Computed values

We ran rigid-ion Morse (force field) on rhombohedral Mg$_2$SnGeO$_6$ (space group R3, #146) and found that its Hill shear modulus is 78.97 GPa, its Hill-averaged Young's modulus is 204.3 GPa, its elastic stiffness constant C$_{11}$ is 328.7 GPa, its elastic stiffness constant C$_{12}$ is 130.4 GPa, its elastic stiffness constant C$_{13}$ is 85.16 GPa and its elastic stiffness constant C$_{33}$ is 251.3 GPa.
When orthorhombic VWO$_5$ (space group Pmn2$_1$, #31) is calculated with BLYP, the computed band gap E$_g$ is 0.00 eV.
When trigonal CdHgBe$_2$S$_4$ (space group P3m1, #156) (-0.75% uniaxial strain along [0001]) is calculated with PBEsol, the average transverse strain is 0.283 %.
When hexagonal LaNi$_4$B (space group P6/mmm, #191) is calculated with PBE, the maximum spin magnetic moment on a single atom is 0.000 μ_B.
When Mg3SSe2 (space group Imm2) is calculated with PBEsol (remark: doubtful: it includes the strain energy of another functional's geometry), the E$_f$ is -1.28 eV/atom.
When monoclinic RbCOF$_3$ (space group P2$_1$/c, #14) is calculated with PBEsol, the Hill shear modulus is 5.54 GPa, the Hill-averaged Young's modulus is 14.77 GPa, the VRH Poisson's ratio is 0.333, the polycrystalline longitudinal sound velocity is 2.724 km s⁻¹ and the v$_t$ (polycrystal) is 1.362 km s⁻¹.
We ran PBE on cubic Co (space group Fm$\bar{3}$m, #225) (remark: doubtful) and found that its calculated density is 9.515 g/cc, its mean NN distance is 2.441 Å, its a is 3.452 Å and its mean distance between the cobalt site and the 12 closest atoms is 2.441 Å. Experimentally, Co (Fm-3m) has a density of 8.7 g/cm³ (β, 293 K) and a = 3.55 Å (fcc, 298 K).
We ran rVV10 on monoclinic SnZnS$_2$ (space group Pm, #6) and found that its Hill shear modulus is 15.27 GPa and its Hill-averaged Young's modulus is 38.31 GPa.
We ran LDA on trigonal Sn$_7$Ge$_2$Si$_7$ (space group P3m1, #156) (remark: doubtful: it includes the strain energy of another functional's geometry) and found that its E$_f$ is 0.15 eV/atom.
We ran PBE+D3(BJ) on WMoS4 (space group P-6m2) (+1.2% biaxial strain in the (0001) plane) and found that its a is 3.189 Å, its c-axis length is 12.05 Å, its calculated density is 6.384 g/cc, its mean NN distance is 2.411 Å, its shortest S–X distance (X in the first shell) is 2.408 Å and its longest S bond length in the first coordination shell is 2.415 Å.
When trigonal Hg$_3$SSe$_2$ (space group P$\bar{3}$m1, #164) is calculated with PET-MAD-S 1.6 (machine-learned potential) (remark: without LO-TO splitting), the maximum zone-center phonon frequency (no LO-TO splitting) is 189 1/cm.
When orthorhombic SnSiO$_4$ (space group Fmmm, #69) (on the lattice of GeSiO4) is calculated with PBE, the average electron effective mass is 0.75 m_0.
When trigonal GeSiN$_2$ (space group P3m1, #156) is calculated with PBE+D3(BJ), the average electron effective mass is 0.51 m_0.
We ran PBE+U on orthorhombic Cr$_2$SnO$_6$ (space group Aea2, #41) and found that its a is 4.859 Å, its lattice parameter b is 14.64 Å and its c-axis length is 5.106 Å.
We ran PBE on orthorhombic NbTi$_2$Si$_6$ (space group C222, #21) and found that its calculated density is 4.587 g/cc, its mean NN distance is 2.573 Å, its a is 4.765 Å, its lattice parameter b is 8.224 Å, its c-axis length is 6.599 Å and its mean distance between the titanium site and the 10 closest atoms is 2.686 Å.
When SrNbO2S (space group P4/mmm) is calculated with PBE, the bulk modulus B is 126 GPa.
We ran PBE on Cd6ZnS7 (space group I-4m2) (-2% biaxial strain in the (110) plane) and found that its average electron effective mass is 0.15 m_0.
We ran PBEsol on monoclinic Zr$_2$Ta$_5$C$_7$ (space group C2/m, #12) (+0.8% uniaxial strain along [001]) and found that its computed band gap E$_g$ is 0.00 eV.
We ran PBEsol on orthorhombic NiSi (space group Pmmn, #59) (+2.4% biaxial strain in the (100) plane, other dimensions held) and found that its mean NN distance is 2.391 Å, its shortest Si–X distance (X in the first shell) is 2.391 Å and its longest Si bond length in the first coordination shell is 2.398 Å.
We ran PET-OMat-S (machine-learned potential) on monoclinic Mo$_3$Si$_3$C$_5$ (space group Cm, #8) and found that its bulk modulus B is 200 GPa.
When trigonal Na$_2$PdC$_2$ (space group P$\bar{3}$m1, #164) (+2% biaxial strain in the (0001) plane) is calculated with GLLB-SC (remark: doubtful), the direction-averaged hole mass m$_h$ (harmonic mean) is 0.806 m_0.
We ran PBE on orthorhombic WB$_4$ (space group Immm, #71) (-0.75% biaxial strain in the (001) plane) and found that its N(E) within ~0.2 eV of E$_F$ is 0.086 states/eV per atom.
We ran r2SCAN on RhCo (space group Pm) and found that its magnetic moment per atom is 1.32 μB/atom.
We ran PBE on beta-CoAl and found that its cell volume per atom is 11.6 Å³ per atom.
When rhombohedral K$_5$Cl$_3$Br$_2$ (space group R$\bar{3}$m, #166) (+1.2% shear strain between [0001] and [11-20]) is calculated with PBEsol, the mean NN distance is 3.149 Å, the shortest Br–X distance (X in the first shell) is 3.232 Å and the longest Br bond length in the first coordination shell is 3.263 Å.
When CsAlS2 (space group Fd-3m) is calculated with PBEsol, the Hill shear modulus is 11.70 GPa, the Hill-averaged Young's modulus is 31.97 GPa, the elastic stiffness constant C$_{11}$ is 45.67 GPa, the elastic stiffness constant C$_{12}$ is 36.77 GPa and the elastic stiffness constant C$_{44}$ is 21.85 GPa.
When hexagonal PdCo$_5$ (space group P$\bar{6}$m2, #187) (-1.2% biaxial strain in the (11-20) plane) is calculated with LDA, the magnetic moment per atom is 1.40 μB/atom.
We ran PBE0 on monoclinic Ag$_2$Nb$_4$O$_{11}$ (space group C2/m, #12) and found that its computed band gap E$_g$ is 3.81 eV. When Ag2Nb4O11 (R3c) is measured, the band gap is 3.1 eV.
When cubic Li$_3$Ag (space group Fm$\bar{3}$m, #225) is calculated with PBEsol, the calculated density is 3.305 g/cc, the mean NN distance is 2.759 Å, the a is 6.371 Å and the mean distance between the silver site and the 8 closest atoms is 2.759 Å. Measurements on it find a = 6.515 Å (X-ray powder diffraction).
When cubic CoRh$_2$O$_4$ (space group Fd$\bar{3}$m, #227) (+2% biaxial strain in the (001) plane) is calculated with mBJ, the magnetic moment per atom is 0.00 μB/atom.
We ran AM05 on tetragonal BaMoS$_4$ (space group I4$_1$/a, #88) and found that its cell volume per atom is 27.9 Å³ per atom.
When H2NiSO5 (space group C2/c) (+2% uniaxial strain along [001]) is calculated with PBE (remark: doubtful), the direction-averaged hole mass m$_h$ (harmonic mean) is 4.828 m_0.